scacchite (MnCl2), sheet, 3-layer slab by DFT-r2SCAN (remark: not the ground state) => net magnetization 1.67 μB/atom
1T-CrTe2 (P-3m1) by DFT-HSE06 => net magnetization 0.88 μB/atom [expt.: saturation moment per atom 0.7 μB (magnetisation)]
MnCu5 (P2/m), (001) surface, 19.0 Å film by DFT-PBE => net magnetization 0.62 μB/atom
monoclinic GdGaO3(001) (C2/m, #12), 17.3 Å thick layer by r2SCAN+D3(BJ) => net magnetization 1.40 μB/atom